DFT results

With DFT-PBEsol, we obtain for ordered Ge0.25Si0.75C (R3m) a volume of 10.9 Å³/atom.

Calculations on rock-salt PSc (Fm-3m) (under 4 GPa pressure) with MACE-MPA-0 (machine-learned potential) yield a volume of 18.1 Å³/atom. Experiment gives PSc (Fm-3m) at ambient pressure a volume of 18.74 Å³/atom (diffraction).

With DFT-PBEsol, we obtain for matlockite (PbFCl) (P4/nmm) a volume of 19.8 Å³/atom. Experiment gives PbFCl (P4/nmm) a volume of 20.40 Å³/atom (diffraction).

With DFT-PBE, we obtain for the hafnium zirconium niobium nitride Hf2ZrNbN4 (P2/m) (+2.4% equibiaxial strain in (001)) a volume of 11.9 Å³/atom.

With DFT-PBE, we obtain for the Li-Ir-Al compound LiIrAl2 (Fm-3m) a volume of 13.8 Å³/atom. In experiments on LiIrAl2 (Fm-3m), the volume is 13.54 Å³/atom (diffraction).

With DFT-PBEsol, we obtain for Br4GeZn4 (P-43m) a volume of 26.4 Å³/atom.

With Stillinger-Weber (force field), we obtain for ordered Cd0.5Zn0.5S (P-4m2) (-4.5% equibiaxial strain in (001)) a volume of 21.1 Å³/atom.

Calculations on ordered GaSe0.5S0.5 (P-6m2) with PBE+D3 yield a volume of 23.6 Å³/atom.

Calculations on the iron rhodium nitride Fe3RhN (Pm-3m) with DFT (LDA) yield a volume of 10.1 Å³/atom.

Calculations on Gd2AlGe2 (C2/c) with PBE+U yield a volume of 22.0 Å³/atom. In experiments on it, the volume is 21.62 Å³/atom (diffraction).

With PET-MAD-S 1.6 (machine-learned potential), we obtain for ordered Al0.75In0.25As (P-43m) a volume of 24.2 Å³/atom.

Calculations on the zinc telluride ZnTe (P6422) (+1.5% equibiaxial strain in (0001)) with DFT-PBEsol yield a volume of 25.6 Å³/atom. In the lab, unstrained ZnTe (F-43m) shows a volume of 28.22 Å³/atom (diffraction).